Comparing methods with experiment: volume

TmTl (Pm-3m). Calculations give 26.61 Å³/atom with PBE and 25.85 Å³/atom with r²SCAN. Measurements give 25.55 Å³/atom (diffraction), 24.72 Å³/atom (diffraction) and 28.05 Å³/atom (diffraction).

NaPrP2S6 (P21/c). Calculations give 22.86 Å³/atom with r²SCAN. Experiment gives 22.27 Å³/atom (298 K, diffraction).

BiMnO(PO4) (P21/c). Calculations give 13.48 Å³/atom with r2SCAN+U. Measurements give 13.35 Å³/atom (diffraction).

Hg2CdO2(SO4) (P-1). Calculations give 14.4 Å³/atom with r2SCAN+rVV10, 15.72 Å³/atom with PBE and 14.77 Å³/atom with r²SCAN. Experiment gives 14.59 Å³/atom (diffraction).

C10H6Cl2N2S2 (P-1). Calculations give 12.18 Å³/atom with r2SCAN+rVV10, 12.52 Å³/atom with PET-MAD-S 1.6+D3(BJ) (machine-learned potential), 13.01 Å³/atom with HSE06+D3, 12.51 Å³/atom with r2SCAN+D3(BJ)-ATM and 12.34 Å³/atom with r2SCAN+D3(BJ). Experiment gives 12.72 Å³/atom (153 K, diffraction).

Ruddlesden–Popper Sr3Ru2O7 (I4/mmm). Calculations give 13.42 Å³/atom with PBE, 12.95 Å³/atom with HSE06, 13.13 Å³/atom with r²SCAN, 13.43 Å³/atom with PET-OMat-S (machine-learned potential) and 12.88 Å³/atom with PBEsol. In the lab it is 12.96 Å³/atom (diffraction).

Ti3O5(OH)2 (C2/m). Calculations give 11.72 Å³/atom with PBE0, 11.47 Å³/atom with PBEsol, 10.95 Å³/atom with LDA, 11.72 Å³/atom with HSE06 and 11.62 Å³/atom with r²SCAN. Measurements give 11.31 Å³/atom (300 K, diffraction).

YbPt3 (Pm-3m). Calculations give 16.84 Å³/atom with r²SCAN, 16.47 Å³/atom with PBEsol, 15.54 Å³/atom with LDA, 17.21 Å³/atom with LAK and 16.99 Å³/atom with HSE06. In the lab it is 16.67 Å³/atom (diffraction) and 16.39 Å³/atom (diffraction).